DFT results

Experiment gives Si0.5Ge0.5 (alloy, amorphous) an optical gap of 1.43 eV (film, hydrogenated a-Si,Ge:H, about 50 at.% Ge, magnetron sputtered, Tauc plot). zinc blende Si₀.₅Ge₀.₅ was studied in r²SCAN, where its calculated electronic band gap equals 0.82 eV. Within WC, a carbon substitutional on phosphorus (C_P) in ordered Al₀.₂₅Ga₀.₇₅P in P4̄2m (doped at 1 in 16, biaxially strained by +2.4% in the (001) plane) (remark: doubtful: it includes the strain energy of another functional's geometry) is found to have a ΔE_sub of 2.86 eV. In the lab, Li2CO3 (C2/c) shows an optical gap of 7.5 eV (roughly, between 7.1 and 7.6 eV by the onset's assumed shape, at 295 K, by reflection electron energy loss spectroscopy). Li2CO3 in C2/m was studied in PBE, where its calculated electronic band gap equals 4.48 eV. Within RPBE, the (0001) hcp Ru surface in P6₃/mmc (8.6 Å thick layer) is found to have a density of states within about 0.2 eV of the Fermi energy of 1.302 states/eV per atom. Within SevenNet-l3i5 (machine-learned potential), a sulfur substitutional on phosphorus (S_P) (next to 3 Ga and 1 In) in ordered In₀.₅Ga₀.₅P₀.₅As₀.₅ in Cm (substitution level 1/8) is found to have a ΔE_sub of -0.33 eV. SrZrNb2O8 in C2 was studied in MACE-MPA-0 (machine-learned potential), where its arithmetic mean of the Voigt and Reuss shear moduli equals 36.41 GPa and its VRH-averaged elastic modulus E equals 99.25 GPa. Within PBE, ScTiCo₄ in F4̄3m (remark: doubtful) is found to have a lattice constant a of 6.777 angstrom. When PbSO3 (Pnma) is measured, the formation enthalpy is -657 kJ/mol (298.15 K). scotlandite (PbSO₃) was studied in r²SCAN, where its formation enthalpy equals -1.45 eV/atom. Experimentally, Mg3Sb2 (P-3m1) has a volume of 26.18 Å³/atom (diffraction). Mg₃Sb₂ in C2/m was studied in PET-MAD-S 1.6 (machine-learned potential), where its average volume per atom equals 26.1 Å3/atom. the (112̄0) ordered InP₀.₅Sb₀.₅ surface in P3m1 (4.4 Å thick layer) was studied in PBE, where its surface formation energy equals 0.28 J/m². Within HSE06@PBE, Sb₂Se₂Te in Cm (remark: doubtful: the step to a band edge, which was taken from another method's bands, may not hold here) is found to have a calculated electronic band gap of 0.26 eV. Within r²SCAN, the (100) surface of Ni3Sn in Pmmn (4.3 Å film) is found to have an E_vac − E_F of 4.70 eV. A neutral Li interstitial in AlGa3Sb4 in P-43m (32-atom cell, from the pure elements) was studied in PET-OMAD-S (machine-learned potential), where its formation energy equals -0.68 eV. The (001) surface of alpha-cristobalite GeO2 in P41212 (9.1 Å film) was studied in PBE, where its VBM depth below vacuum equals 8.08 eV. the (001) rock salt MgTe surface (14.9 Å thick layer) was studied in LDA, where its conduction band minimum below the vacuum level equals 4.79 eV. the (112̄0) ordered Sc₀.₂₅In₀.₅Ga₀.₂₅N surface in R3̄m (4.8 Å thick layer) was studied in PBEsol, where its surface formation energy equals 2.08 J/m². Within PBEsol, the (112̄0) ordered In₀.₅Ga₀.₅N surface in P3m1 (5.0 Å thick layer) is found to have a surface formation energy of 1.51 J/m². A germanium substitutional on indium (Ge_In) in InScZnO₄ in R3m (substitution level 1/4) was studied in r2SCAN+D3(BJ)-ATM (remark: doubtful), where its ΔE_sub equals 2.39 eV. Experimentally, Ga2AlN3 (alloy, P63mc) has a band gap of 4.09 eV (film, photoluminescence peak). Within PBE, a neutral gallium-on-aluminum antisite defect (Ga_Al) in Ga₂AlN₃ in Cmc2₁ (calculated in a cell of 24 atoms) is found to have a calculated largest energy gap near the Fermi level of 2.630 eV and a calculated electronic gap between occupied and empty levels of 2.630 eV. Experimentally, bulk BiSbSe2Te (tetradymite solid solution, R-3m) has a band gap of 0.3 eV (77 K, scanning tunneling spectroscopy). Within PBEsol+D3, a sheet of BiSbSe2Te in C2/m (2 layers) is found to have a calculated smallest direct gap of 0.525 eV. Within PBEsol, Al substituting for Si (site 1 of 2) in α-Si3N4 in P31c (1 in 12) (remark: doubtful) is found to have a total magnetic moment per cell of 0.483 Bohr magnetons and a maximum spin magnetic moment on a single atom of 0.090 Bohr magnetons. In experiments on GaP (F-43m), the ionisation energy is 5.86 eV. Within revPBE, the (101̄0) wurtzite GaP surface in P6₃mc (13.3 Å thick layer) is found to have a VBM depth below vacuum of 5.13 eV. Within HSEsol, a sheet of SnBiSbTe4 in R3m (1 layer) (remark: doubtful) is found to have a conduction band minimum below the vacuum level of 4.43 eV. Within PET-OMAD-S (machine-learned potential), a zinc substitutional on gallium (Zn_Ga) in ordered Ga₀.₅Al₀.₅N in P3m1 (substitution level 1/9) is found to have a ΔE_sub of 1.83 eV.